First-principles data

With r2SCAN, we obtain for Ge₂Si₃Sn [Imm2] a hole mass (harmonic mean over directions) of 0.142 m_e.
Calculations on CaSSbY [R3m] with PBEsol (remark: without LO-TO splitting) yield a highest zone-center phonon of 216 cm-1.
Calculations on Cl₃Sn [C2/m] (at 4 GPa) with HSEsol (remark: doubtful: the cells may differ in a second way, such as a distortion that only some of them made, so their differences needn't come from the stated change) yield a calculated smallest direct gap of 2.887 eV.
With r2SCAN, we obtain for O₄Tl₂W [I4̄2m] a hole mass (harmonic mean over directions) of 0.901 m_e.
Calculations on BGa₂N₂P [Imm2] with HSEsol yield a calculated band gap of 2.11 eV.
Calculations on GeTaY [P4/nmm] with vdW-DF3-opt2 yield a volume of 20.7 Å³/atom.
With HISS, we obtain for GeS₂ [I4̄2d] (+2.4% biaxial strain in the (110) plane, other dimensions held) (remark: without LO-TO splitting) a highest zone-center phonon of 420 cm-1.
Calculations on Pb₄S₄SeSr [Imm2] with r²SCAN+rVV10+SOC yield an energy of mixing from SrPb4Se5 and SrPb4S5 in the Immm structure of -1.386 meV/atom.
Calculations on ordered Ga₀.₆In₀.₄As₀.₈Sb₀.₂ [Cm] with AK13 yield a calculated smallest direct gap of 0.684 eV.
With r²SCAN+SOC, we obtain for BiCaTe₃ [C2/m] a volume of 41.4 Å³/atom.
With r2SCAN, we obtain for ordered Zr₀.₅Ti₀.₅F₃ [Fm3̄m] (remark: not the ground state) a volume of 17.1 Å³/atom. In the lab, it shows a volume of 17.29 Å³/atom (diffraction).
With PBEsol0+SOC, we obtain for Cd4HgTe5 [R3m] a volume of 33.8 Å³/atom.
With r2SCAN, we obtain for CoGe₂Pt₇ [Cm] a lowest optical phonon at the zone centre (negative if imaginary) of 48.04 cm⁻¹.
With DD-r²SCANH, we obtain for Na3TeO4Cl [P-43m] a calculated smallest direct gap of 6.684 eV.
Calculations on Cu₂Ta₃ [I4/mmm] with HSE06 yield an elastic constant C33 of 291.5 GPa, an elastic constant C44 of 78.39 GPa, a Poisson's ratio (Hill average) of 0.324, a longitudinal speed of sound in a polycrystal of 4.510 km/s, a transverse speed of sound in a polycrystal of 2.300 km/s and an elastic Debye temperature of 306.4 K.
Calculations on ordered HgS₀.₈Te₀.₂ [I4̄] with Stillinger-Weber (force field) yield a bulk modulus of 62 GPa.